Computed values

Pb4CdTeSSe3 in #6 was studied in PET-OMat-S (machine-learned potential), where its formation energy equals -0.50 eV per atom. the Sc5ZrP6 (010) surface in #12 (5.6 Å film) was studied in r2SCAN+SOC, where its density of states within about 0.2 eV of the Fermi level equals 0.460 states/eV per atom. the AgCuNiSn (010) surface in #40 (4.5 Å film) was studied in DFT (PBEsol), where its calculated band gap equals 0.00 eV. A neutral Pt vacancy (next to 1 Nb and 11 Pt) in NbPt8 in I4/mmm (27-atom cell) was studied in HISS, where its density of states within about 0.4 eV of the Fermi level equals 0.569 states/eV per atom. Within DFT (PBEsol), Tl4InI5 in #71 (remark: without LO-TO splitting) is found to have a highest zone-center phonon frequency of 82 cm⁻¹. When InAs0.50Sb0.50 (alloy, zinc blende, F-43m) is measured, the band gap is 0.11 eV (film, 5 K, magneto-infrared transmission). Within HSE06 hybrid DFT, the In2AsSb (110) surface in #26 (3.9 Å film) is found to have a calculated band gap of 1.90 eV. Within DFT (PBEsol), P substituting for O in magnetite (Fe3O4) in Fd-3m (12.5% P) is found to have a density of states within about 0.4 eV of the Fermi level of 0.828 states/eV per atom, a spin polarisation near the Fermi level of -73.20 %, a net spin moment of the cell of 17 μB and a largest spin moment on one atom of 3.687 μB. Within DFT (PBEsol), Sr incorporated on the Ba sublattice in BaPtAuAs2 in #67 (1 in 6) is found to have a substitution energy of 0.17 eV.